LaBiOSe<sub>2</sub> (P4/nmm) by r²SCAN+D4 → lattice contribution to the thermal conductivity along the least conducting axis at 300 K, calculated by solving the BTE with the r²SCAN functional 0.55 W/m·K, mean phonon Γ/ω at 300 K (r2SCAN BTE) 4.1 %, κ<sub>lat</sub> anisotropy (most conductive over least conductive direction) at T = 300 K in r2SCAN with a dispersion correction 6.5, mean free path above which phonons carry half of the heat at 300 K (Boltzmann transport, r²SCAN) 5.7 nm, mean κ<sub>lat</sub> at 300 K with no phonon–isotope scattering (r2SCAN phonon BTE) 2.58 W/m·K, largest principal value of the lattice thermal conductivity tensor at 300 K from r²SCAN with van der Waals interactions 3.6 W/m·K
γ-TeO2 (P212121) by DFT-r2SCAN (remark: without LO-TO splitting) → top zone-centre optical mode 812 1/cm; vs experiment: TeO2 (P43212): highest zone-centre phonon 786 cm⁻¹ (single crystal, 85 K, Raman scattering)
Li-Zn compound LiZn<sub>2</sub> (Cmcm) by DFT-r2SCAN → total magnetic moment per atom 0.0 μB/atom
Ba3(BO3)As (P63/mmc), gap: HSE06 by the Bethe-Salpeter equation (on r²SCAN's bands) → Bethe-Salpeter binding energy E<sub>b</sub> of the first singlet exciton 0.464 eV
Sc<sub>5</sub>S<sub>4</sub> (scandium sulfide) (P-3m1) by a learned potential, which relaxed it where DFT didn't → MLIP-relaxed volume 18.35 Å3/atom, ΔE<sub>f</sub> (MLIP-only relaxation) -1.843 eV per atom, energy relative to competing phases after MLIP-only relaxation 13 meV atom⁻¹
LiPt2Zn (I4/mmm) by DFT-r2SCAN → total magnetic moment per atom 0.0 μB/atom
yttrium orthovanadate (I4<sub>1</sub>/amd), start: r²SCAN by G0W0@r²SCAN → minimum direct band gap E<sub>g</sub> (G0W0 on r2SCAN) 5.16 eV, energy difference between the lowest direct and fundamental quasiparticle gaps (G₀W₀, r²SCAN starting point) 0.00 eV; vs experiment: band gap 3.7 eV (host lattice of activated phosphor)
TiSnO<sub>3</sub> (titanium tin oxide) (P-31m) by DFT-HSE06 → computed min. direct gap 3.35 eV
LiC<sub>2</sub>O<sub>2</sub> (I-4) by HSE06, on the structure from r²SCAN → high-frequency dielectric constant (HSE06) 3.05
PdAsS (Pca2<sub>1</sub>) by DFT-PBEsol → total magnetic moment per atom 0.0 μB/atom
inverse Heusler Fe2CoSi (F-43m) by DFT-r2SCAN → E<sub>f</sub> -0.3 eV per atom
Heusler ScPt<sub>2</sub>In by DFT-r2SCAN → total magnetic moment per atom 0.0 μB/atom
PbPtO2 (lead platinum oxide) (Imma, #74) by DFT-r2SCAN → E<sub>f</sub> -0.9 eV per atom
As2O3 (Cc) by r²SCAN+rVV10 → atomic volume 16 Å3/atom; vs experiment: As2O3 (P21/c): volume 15.30 Å³/atom (diffraction)
Mg3P2 (P-3m1) by r²SCAN+rVV10 → total magnetic moment per atom 0.0 μB/atom
Li-Pt-Bi compound Li<sub>2</sub>PtBi (F-43m), compare: mixture by LDA against the same mixture → formation energy with respect to competing phases (LDA) -10 meV atom⁻¹